C7H14INaO6 (C2221)
functional: HSE06
computed energy band gap: 6.23 eV

PtAsBr (P42/mmc, #131)
functional: HSE06
computed energy band gap: 0.00 eV

Y8SiSe3S3 (R-3m)
functional: HSE06
computed energy band gap: 0.00 eV

BaSr3Np2N6 (C2/m, #12)
functional: HSE06
computed energy band gap: 1.59 eV

GeWO4 (C2/c, #15)
functional: HSE06
computed energy band gap: 2.60 eV

ScZrNiCu (F-43m, #216)
functional: r²SCAN
computed energy band gap: 0.00 eV

TeO2 (C2)
functional: GW (G₀W₀@r2SCAN)
computed energy band gap: 4.78 eV
measured: TeO2 (P43212): band gap 3.69 eV (powder, 295 K, diffuse reflectance)

Ca3Ag7Ga2 (R-3m, #166)
functional: r²SCAN
computed energy band gap: 0.00 eV